Computed values

With WC, we obtain for Na₂KP in #225 a calculated smallest direct gap of 1.000 eV.
With MS2, we obtain for PtKCsH₂ in #160 a calculated smallest direct gap of 2.420 eV.
Calculations on Te₄Sb₃AsCl₄ in #8 (-2% biaxial strain in the (001) plane) with HLE17 yield a calculated smallest direct gap of 1.185 eV.
Calculations on Al₆Si₅ in #167 (-2.4% biaxial strain in the (0001) plane, other dimensions held) with DD-RSH-CAM yield a calculated smallest direct gap of 1.105 eV.
Calculations on gallium antimonate in #12 (on the lattice of ScSbO4) with HSE06 hybrid DFT yield a calculated smallest direct gap of 2.385 eV.
Calculations on gallium antimonide in #136 with r2SCAN meta-GGA yield a calculated smallest direct gap of 0.422 eV. When GaSb (cubic, F-43m) is measured, the band gap is 0.7 eV (300 K).
With AM05, we obtain for silver aluminium sulfide in #156 (+3.38% shear strain between [0001] and [11-20]) a calculated smallest direct gap of 1.771 eV. Experimentally, AgAlS2 (I-42d) has a band gap of 3.19 eV (the energy of the direct band-edge exciton, at 300 K, by thermoreflectance spectroscopy, on a single crystal).
Calculations on Na4InI5 in Immm with HSE06 hybrid DFT yield a calculated smallest direct gap of 3.050 eV.
Calculations on AlSc₂N₃ in #164 (-1.5% biaxial strain in the (0001) plane) with HSEsol yield a calculated smallest direct gap of 2.876 eV, an energy relative to the unstrained cell of 8.834 meV/atom and a mean in-plane stress, positive in tension of -9.290 GPa.
With HSE06 hybrid DFT, we obtain for ThLi₂K₂S₄ in #12 a calculated smallest direct gap of 3.496 eV and a hole mass (harmonic mean over directions) of 3.716 m_e.
With GGA-PBEsol, we obtain for Cu₂BaS₂ in #141 a calculated smallest direct gap of 1.412 eV. Experiment gives Cu2BaS2 (α, Pnma) a band gap of 2.3 eV.
With r2SCAN meta-GGA, we obtain for ZnMgSSe in #160 (-2.4% biaxial strain in the (10-10) plane, other dimensions held) a calculated smallest direct gap of 2.681 eV.